Calculated properties

1. Nb2AsTe2 [P-3m1]: r2SCAN+D4 enthalpy of formation -0.63 eV per atom
2. BaBiNiRuO6 [R3]: DFT (r2SCAN) max. atomic moment 1.62 Bohr magnetons, μ0M 0.00 T, energetic preference for ferromagnetism over the lowest-lying alternative ordering -24 meV per magnetic atom
3. Na2Mg(CO3)2 [R-3]: DFT (r2SCAN) compression modulus 76 GPa [experiment: bulk modulus 71.1 GPa (single crystal, synchrotron single-crystal XRD in a diamond-anvil cell to 13.7 GPa)]
4. As2GePa2 [P4/nmm]: DFT-PBEsol crystal density 10.34 g/cc, density of states at the Fermi energy 0.92 per eV per atom
5. cubic perovskite F3MgRb [Pm-3m]: hybrid DFT (HSE06) net magnetization 0.00 Bohr magnetons per atom
6. GdThAsO2 [Cmce]: DFT (r2SCAN) max. atomic moment 6.86 Bohr magnetons, μ0M 0.00 T, energetic preference for ferromagnetism over the lowest-lying alternative ordering -2.9 meV per magnetic atom
7. AsCrIn2Te3 [R3m]: DFT (r2SCAN) calculated smallest direct band-gap energy Eg,dir 0.52 eV
8. O3Rb2Sn2 [R-3m]: DFT (r2SCAN) calculated electronic band gap 1.40 eV
9. K2PoTe2 [Cmce]: hybrid DFT (HSE06) calculated smallest direct band-gap energy Eg,dir 1.05 eV
10. Cs2HgO4Sn [I-4]: hybrid DFT (HSE06) calculated smallest direct band-gap energy Eg,dir 2.49 eV
11. AlBCu2S4 [Pmn2_1]: hybrid DFT (HSE06) calculated electronic band gap 2.72 eV
12. BaCu2P2 [I4/mmm]: DFT (r2SCAN) net magnetization 0.00 Bohr magnetons per atom
13. RbMn2Zn2As3 [R-3m]: r2SCAN+rVV10 calculated smallest direct band-gap energy Eg,dir 1.29 eV
14. Ta2Ni2BP [P21/m]: DFT-PBE cell volume per atom 12.1 Å³/atom
15. B4VY [Cmmm]: DFT (r2SCAN) enthalpy of formation -0.76 eV per atom
16. MnHPO4·H2O [Ama2]: r2SCAN+U+rVV10 enthalpy of formation -1.82 eV per atom
17. GaNiSe8V3 [R3m]: DFT (r2SCAN) calculated electronic band gap 0.07 eV
18. NaIrGe4 [I4/mcm]: DFT (r2SCAN) enthalpy of formation -0.13 eV per atom
19. AlFe2O4 spinel: DFT (r2SCAN) crystal density 4.77 g/cc, energy relative to competing phases 65 meV per atom, energy of cohesion 5.61 eV per atom, density of states at the Fermi energy 0.47 per eV per atom
20. FeMn2O6W [P1]: spin-polarised G0W0@HSE06 E(lowest unoccupied d) − E_CBM (G₀W₀/HSE06) 0.00 eV
21. Mo2O7Sr [C2/c]: DFT (r2SCAN) enthalpy of formation -2.42 eV per atom
22. CdHfBr6 [R3]: HSE06+D3 calculated electronic band gap 4.02 eV
23. CrF6LiPd [P4_2nm]: r2SCAN+U net magnetization 0.11 Bohr magnetons per atom
24. MnO4V [I-4m2]: r2SCAN+U crystal density 4.40 g/cc, density of states at the Fermi energy 0.185 per eV per atom